Simulation summary

As measured, HgTe (F-43m) has a bulk modulus of 42.3 GPa (zincblende). We ran WC on HgTe (F-43m) and found that its compression modulus is 42 GPa.
When Co4TiZrSi4 (C2/m, No. 12) is calculated with PET-OMat-S (machine-learned potential), the compression modulus is 173 GPa.
We ran MACE-MPA-0 (machine-learned potential) on SnOS (P213, No. 198) and found that its compression modulus is 88 GPa.
When Cu (Fm-3m) is measured, the bulk modulus is 137 GPa (fcc, 298 K). We ran PBEsol on copper (Fm-3m, No. 225) and found that its compression modulus is 166 GPa.
We ran PET-OMAD-S (machine-learned potential) on ordered SnSe0.2Te0.8 (I4/mmm, No. 139) and found that its compression modulus is 46 GPa.
When ordered In0.5Ga0.5S (R3m, No. 160) is calculated with PET-OMat-S+D3(BJ) (machine-learned potential), the compression modulus is 31 GPa.
We ran MEAM (force field) on FeCoNi2 (Cm) and found that its compression modulus is 195 GPa.
When In4AlN3Sb2 (Cm, No. 8) is calculated with PET-OMat-S (machine-learned potential) (remark: doubtful: it relaxed to a cell whose proportions differ from the given one's by over 8%), the compression modulus is 42 GPa.
When Cd4SnSiO8 (F-43m, No. 216) is calculated with PBE, the compression modulus is 131 GPa.
As measured, NbAs (I41md) has a bulk modulus of 180 GPa (tetragonal, high-pressure XRD). We ran PET-OMAD-S (machine-learned potential) on NbAs (I41md) and found that its compression modulus is 155 GPa.
Measurements on RbCdF3 (Pm-3m) find a bulk modulus of 61.4 GPa (perovskite (cubic), 298 K, adiabatic, ultrasonic pulse). When cubic RbCdF3 (Pm-3m) is calculated with SevenNet-0 (machine-learned potential), the compression modulus is 54 GPa.
We ran PBE on MnFe (Pm-3m, No. 221) and found that its compression modulus is 226 GPa.
When InN (P63mc) is measured, the bulk modulus is 126 GPa (wurtzite). When wurtzite indium nitride is calculated with SevenNet-0+D3(BJ) (machine-learned potential), the compression modulus is 119 GPa.
We ran MACE-MPA-0 (machine-learned potential) on CrTaC2 (P4/mmm) and found that its compression modulus is 290 GPa.
When Hf2GeSiO8 (Cmm2, No. 35) is calculated with PET-OMat-S (machine-learned potential), the compression modulus is 212 GPa.
When AgBiCl4 (C2/m, No. 12) is calculated with optB88-vdW, the compression modulus is 26 GPa.